Simulation summary

With optB88-vdW, we obtain for Pt$_{3}$IrCa$_{2}$ (space group R$\bar{3}$m) a density of states within about 0.2 eV of the Fermi level of 0.416 states/eV per atom, a shear modulus (Hill average) of 65.70 GPa, a Young's modulus (Hill average) of 171.0 GPa, an elastic constant C11 of 237.4 GPa, an elastic constant C12 of 96.96 GPa and an elastic constant C13 of 90.24 GPa.
With HSE12, we obtain for In$_{3}$N$_{2}$As (space group Cm) a theoretical band gap of 0.00 eV.
With GGA-PBEsol, we obtain for Zn$_{2}$SnRb$_{2}$Te$_{4}$ (space group C2/m) a volume of 33.1 Å³/atom.
With r²SCAN+D4, we obtain for SbP$_{3}$O$_{4}$F$_{4}$ (space group P1) a mean electron mass of 0.94 m_e.
With PBEsol+D3, we obtain for kesterite Cu2CdGeSe4 (space group I-4) an energy of formation of -0.30 eV/atom.
Calculations on PbZr$_{3}$Ba$_{4}$O$_{12}$ (space group Im$\bar{3}$m) (-1.6% uniaxial strain along [111]) with HSE yield a volume of 14.8 Å³/atom.
With r²SCAN+SOC, we obtain for La$_{3}$SbBi$_{2}$ (space group P$\bar{3}$m1) a volume of 36.2 Å³/atom.
Calculations on AlGa$_{5}$P$_{4}$As$_{2}$ (space group P3m1) with GGA-PBEsol yield a volume of 21.2 Å³/atom.
With AM05, we obtain for GaCuV$_{4}$ (space group Cmmm) a density of states within about 0.2 eV of the Fermi level of 1.378 states/eV per atom.
When unstrained SiO2 (P3221) is measured, the volume is 12.56 Å³/atom (298 K, diffraction). With HISS, we obtain for silica (space group I$\bar{4}$2d) (+2% uniaxial strain along [110]) a volume of 15.8 Å³/atom.
Calculations on Ag$_{2}$SrBaSbAs (space group C2/m) with HSE yield a density of 6.222 g/cm³, a mean distance to the nearest neighbour of 2.930 Å, a lattice constant a of 19.46 Å, a lattice constant b of 4.714 Å, a lattice constant c of 8.170 Å and a β of the conventional cell of 114.8 °.
Calculations on ZrNi2Si2 (space group I4/mmm) with HSE yield an energy of formation of -0.88 eV/atom.